Calculated properties

CsCuS<sub>4</sub> [P2<sub>1</sub>2<sub>1</sub>2<sub>1</sub>, orthorhombic] was studied in PBEsol, where its lattice parameter a equals 5.166 Å, its unit-cell parameter b equals 8.740 Å and its lattice constant c equals 13.53 Å. Experimentally, CsCuS4 (P212121) has a = 5.25, b = 8.709, c = 13.45 Å (diffraction, on the paper's own axes).
Within PBEsol, a neutral K vacancy in K2SrNiN6O12 [Fm-3] (44-atom cell) is found to have a M<sub>tot</sub> per cell of 2.999 μ_B and a largest atomic spin magnetic moment of 0.977 μ_B.
A substitutional platinum impurity at the silver site in chalcopyrite silver aluminum sulfide (1 out of 8) was studied in r2SCAN, where its M<sub>tot</sub> per cell equals 1 μ_B and its largest atomic spin magnetic moment equals 0.532 μ_B.
CuPt-ordered InP<sub>0.5</sub>As<sub>0.5</sub> (11-20) [R3m, rhombohedral] (film thickness 8.5 Å) was studied in PBEsol, where its γ<sub>surf</sub> equals 0.60 J/m2.
Within PBEsol+DMFT, CoPt<sub>2</sub>Ni<sub>9</sub> [P-3m1, trigonal] is found to have a maximum long-time d-shell magnetic moment in the paramagnetic phase of 1.707 μ_B and a largest instantaneous d-shell magnetic moment of 1.920 μ_B.
NbSe<sub>4</sub> (100) [P4/mcc, tetragonal] (film thickness 17.6 Å) was studied in HSE06, where its calculated energy band gap equals 0.00 eV.
Within DD-r2SCANH, pyrite-type zinc peroxide is found to have a calculated width of the largest electronic gap close to E<sub>F</sub> of 5.875 eV and a calculated gap between the highest occupied and lowest unoccupied levels of 5.875 eV. Experimentally, ZnO2 (Pa-3) has a band gap of 4.5 eV (nanostructure, optical measurement).
ordered Sn<sub>0.25</sub>Ge<sub>0.1875</sub>Si<sub>0.5625</sub> [Pm, monoclinic] was studied in HSE06, where its calculated width of the largest electronic gap close to E<sub>F</sub> equals 0.656 eV and its calculated gap between the highest occupied and lowest unoccupied levels equals 0.656 eV.
Within mBEEF, CsICl<sub>6</sub> (11-20) [R-3m, rhombohedral] (film thickness 20.0 Å) is found to have a calculated energy band gap of 2.67 eV.
CdInSbS (11-20) [R3m, rhombohedral] (film thickness 6.6 Å) was studied in HSE06, where its calculated energy band gap equals 1.76 eV.
A substitutional hydrogen impurity at the oxygen site (3-fold site) in BaSi<sub>4</sub>O<sub>9</sub> [P-6c2, hexagonal] (1 out of 18) was studied in SevenNet-l3i5 (machine-learned potential), where its energy of substitution equals 5.46 eV.
Within r2SCAN, NpAsTe [P4/nmm, tetragonal] is found to have an atomic volume of 25.8 Å^3/atom.
Within HSE06, WPd<sub>2</sub>Ag (110) [P4/mmm, tetragonal] (film thickness 3.9 Å) is found to have a work function φ of 4.57 eV.
V<sub>3</sub>Ni<sub>2</sub>Ir [C2/m, monoclinic] was studied in RPA@r2SCAN, where its mixing enthalpy with respect to P4/mmm VIr and P4/mmm VNi equals -39.20 meV atom⁻¹.
Within PBEsol, CrAlF<sub>6</sub> [R-3, rhombohedral] is found to have an electron effective mass m* of 3.31 m_e.
Within r2SCAN, SrPb3Ba2B2N6 [I4mm] is found to have a threshold energy for strong absorption (10 per micrometer) of 2.006 eV, a reflectance R at λ = 589 nm of 30.45 %, a refractive index at 589 nm of 3.376, an Im(ñ) at 589 nm of 0.515, a refractive index at 193 nm of 1.466 and an Im(ñ) at 193 nm of 1.158.
A neutral yttrium vacancy in LaYInGa [P4mm, tetragonal] (supercell size: 32 atoms) was studied in r2SCAN, where its average nearest-neighbor outward relaxation at the defect site equals -0.146 Å and its max. displacement of host atoms equals 0.797 Å.
PtNi<sub>2</sub>Cu<sub>3</sub> [R-3m, rhombohedral] was studied in EAM (force field), where its atomic volume equals 11.5 Å^3/atom.
Within r2SCAN, Hg<sub>2</sub>Zn<sub>2</sub>STe<sub>3</sub> [Cm, monoclinic] (remark: doubtful: the gap is so narrow that the bands may be inverted) is found to have an electron effective mass m* of 0.04 m_e.
ScAu (110) [Pm-3m, cubic] (film thickness 14.2 Å) was studied in HSE06 (remark: doubtful: it includes the strain energy of another functional's geometry), where its γ<sub>surf</sub> equals 1.22 J/m2.
Ca<sub>12</sub>Ag<sub>11</sub>PdAl<sub>18</sub> [Cm, monoclinic] was studied in SCAN+rVV10, where its density of states within about 0.4 eV of the Fermi energy equals 0.458 states/eV per atom.
Within r2SCAN, In substituting for Hg in Hg3AsS4Br [P63mc] (1 in 12) (remark: doubtful) is found to have a M<sub>tot</sub> per cell of 0.111 μ_B and a largest atomic spin magnetic moment of 0.029 μ_B.
Within PBEsol+D3, the (100) surface of InAl4N5 [I-4] (10.6 Å film) is found to have an electron affinity (EA) of 5.04 eV.
La<sub>2</sub>CuSn<sub>6</sub> (010) [Amm2, orthorhombic] (film thickness 6.7 Å) was studied in r2SCAN (remark: doubtful), where its density of states within about 0.2 eV of the Fermi energy equals 0.477 states/eV per atom.